Computed values

| Crystal | Space group | System | Functional | Remark | Mean atomic volume [Å3/atom] | measured |
|---|---|---|---|---|---|---|
| NaBrF2 | R-3m | - | PET-MAD-S 1.6 (machine-learned potential) | - | 18.1 | - |
| cubic CCa2 | Fm-3m | - | HSE06 | - | 20.5 | - |
| chalcopyrite AgGaSe2 | I-42d | - | PBEsol | - | 24.3 | volume = 24.42 Å³/atom (diffraction) |
| gray arsenic | R-3m | +1% strain applied along the [1-100] axis | HSE06+D3(BJ) | - | 20.2 | unstrained As (R-3m): volume = 21.33 Å³/atom (78 K, diffraction) |
| orthorhombic AlPt2 | Pmma | - | MACE-MPA-0 (machine-learned potential) | - | 14.9 | - |
| orthorhombic Ga2LaPd2Pt | Cmmm | - | PET-OMat-S (machine-learned potential) | - | 18.7 | - |
| orthorhombic CdPb3SSe3 | Amm2 | Amm2 ordered phase | PBEsol | - | 26.4 | - |
| tetragonal CoCr8 | I4/mmm | +4.5% (001) biaxial strain | r2SCAN | doubtful | 12.1 | - |
| MgScAu | P-62m | - | r2SCAN+SOC | - | 19.9 | - |
| monoclinic C2N2Ti5W3 | C2 | - | PBEsol | - | 12.4 | - |
| Hf2Nb2WC5 | R-3m | - | PBEsol | - | 11.3 | - |
| K2NiF4-type dicalcium germanate | - | +1.5% strain applied along the [110] axis | HSE06 | - | 11.8 | unstrained Ca2GeO4 (Pnma): volume = 14.46 Å³/atom (295 K, diffraction) |
| rhombohedral Al5As4In2P3 | R3m | under 3 GPa | GFN1-xTB (tight binding) | - | 21.9 | - |
| Ba2Ir3O8 | C2/m | +2.4% biaxial strain in the (001) plane | PBEsol | - | 15.2 | - |
| tetragonal indium monobismuthide | P4/nmm | +4.5% (100) biaxial strain | MACE-MPA-0 (machine-learned potential) | - | 33.4 | unstrained InBi (P4/nmm): volume = 29.88 Å³/atom (diffraction) |
| hexagonal As4Ca3P2Sr3 | P-62m | - | r2SCAN | - | 28.0 | - |